{"compound": "ScInO3", "space_group": "R32", "system": "+1.6% uniaxial strain along [11-20], other dimensions held", "method": "WC", "calculated smallest direct gap [eV]": 2.925}
{"compound": "Rb4PCl", "space_group": "P-6m2", "system": "at 0.5 GPa", "method": "GGA-PBEsol", "calculated smallest direct gap [eV]": 0.433}
{"compound": "zinc aluminate spinel", "space_group": "Fd-3m", "method": "DFT-LDA", "calculated smallest direct gap [eV]": 3.785}
{"compound": "ferroelectric LiNbO3", "space_group": "R3c", "system": "-3% uniaxial strain along [11-20], other dimensions held", "experimental value": "unstrained LiNbO3 (R3c): smallest direct gap = 4.12 eV (optical absorption)", "method": "PBE0@PBE", "calculated smallest direct gap [eV]": 6.149}
{"compound": "HfZrSe4", "space_group": "Pc", "system": "+2% biaxial (010) strain at constant perpendicular cell length", "method": "HSE06@PBE", "calculated smallest direct gap [eV]": 1.982}
{"compound": "InAlS3", "space_group": "Cm", "method": "B3LYP", "calculated smallest direct gap [eV]": 3.186}
{"compound": "tetragonal lead titanate", "system": "biaxially strained by -1.6% in the (110) plane", "method": "PBE0", "calculated smallest direct gap [eV]": 4.232}
{"compound": "rhombohedral KNbO3", "space_group": "R3m", "method": "HSE06@PBE", "calculated smallest direct gap [eV]": 4.824}
{"compound": "NaBr", "space_group": "Fm-3m", "system": "on the lattice of AgBr", "experimental value": "unstrained NaBr (Fm-3m): band gap = 7.1 eV", "method": "r²SCAN+SOC", "calculated smallest direct gap [eV]": 5.132}
{"compound": "La3ScO6", "space_group": "Pm", "system": "on the lattice of La3YO6", "method": "PBEsol+U", "calculated smallest direct gap [eV]": 3.602}
{"compound": "Zn2SnSiO6", "space_group": "R3", "system": "biaxially strained by +1.6% in the (0001) plane", "method": "GGA-PBEsol", "calculated smallest direct gap [eV]": 2.203}
{"compound": "Bi3SbSe3Te3", "system": "sheet", "method": "HSE", "calculated smallest direct gap [eV]": 1.248}